Calculated properties

According to HSEsol, a sheet of YBiO2I2 in P4mm, No. 99 (3L) has a computed band gap Eg of 1.8 eV.
At the LDA level, a sheet of AgCrP2S6 in P2/c (2 layers) (remark: not the ground state) shows a computed band gap Eg of 0.8 eV. Experiment gives bulk AgCrP2S6 (P2/c) an optical gap of 1.32 eV (300 K, absorption onset from transmission and reflection).
According to HISS, Ca4Mg(001) surface in P-42_1c, No. 114 (7.7 Å thick) has a computed band gap Eg of 0.0 eV.
At the HSE12 level, HfPd5Si in Cmmm shows a computed band gap Eg of 0.0 eV.
According to HSE06, CaAl2Po4 in I422 has a computed band gap Eg of 1.3 eV.
At the HSE06 level, the (110) surface of Ta4Mn in I4/m (5.1 Å film) shows a computed band gap Eg of 0.0 eV.
According to HISS, La2NSeF(110) surface in C2/m, No. 12 (7.6 Å thick) (remark: doubtful: the cells may differ in a second way, such as a distortion that only some of them made, so their differences needn't come from the stated change) has a computed band gap Eg of 2.9 eV.
According to HSE06, VTaO4(010) surface in P2_1/c, No. 14 (9.4 Å thick) has a computed band gap Eg of 2.6 eV.
According to HSE06, Rb2PdH4 in I4/mmm, No. 139 has a computed band gap Eg of 3.8 eV.
At the HISS+SOC level, BaSrSi in Pnma, No. 62 shows a computed band gap Eg of 0.5 eV.
According to r²SCAN+SOC, Sn2CdTe3 in Fmmm, No. 69 has a computed band gap Eg of 0.0 eV.
According to BEEF-vdW, RuPtAl4 in R-3m, No. 166 has a computed band gap Eg of 0.0 eV.
At the DD-r²SCANH level, GeO2 in C2/m shows a computed band gap Eg of 5.3 eV. In experiments on GeO2 (rutile, P42/mnm), the band gap is 4.68 eV.
According to HSE06, a (001) film of NbRh (about 11 Å thick, with Zr for the outermost Nb) has a computed band gap Eg of 0.0 eV.
According to HSE06, SiGeC3 in Cm, No. 8 has a computed band gap Eg of 1.1 eV.
According to RS-DDH, KHfO3 in C2/m has a computed band gap Eg of 6.6 eV.
At the r²SCAN+rVV10 level, Mn2Co3Al(010) surface in Cmmm, No. 65 (11.9 Å thick) shows a computed band gap Eg of 0.0 eV.
At the HISS level, BaAgF5(100) surface in P-1, No. 2 (8.3 Å thick) shows a computed band gap Eg of 3.7 eV.
According to HSE06, Ba2ThAg2Se5(100) surface in C2/m, No. 12 (12.7 Å thick) has a computed band gap Eg of 2.0 eV.
According to HSE12s, VMoAs4(010) surface in Cm, No. 8 (8.2 Å thick) has a computed band gap Eg of 0.0 eV.
According to LDA, MnCoNi2(100) surface in I4/mmm, No. 139 (6.9 Å thick) has a computed band gap Eg of 0.0 eV.
At the PBEsol level, PtCuAl4(001) surface in C2/m, No. 12 (7.0 Å thick) shows a computed band gap Eg of 0.0 eV.
At the PBEsol level, Sc2SiSe in R-3m, No. 166 shows a computed band gap Eg of 0.0 eV.
According to r²SCAN+D3(BJ)-ATM, a sheet of YPSe4 in P-1 (2 layers) has a computed band gap Eg of 1.7 eV.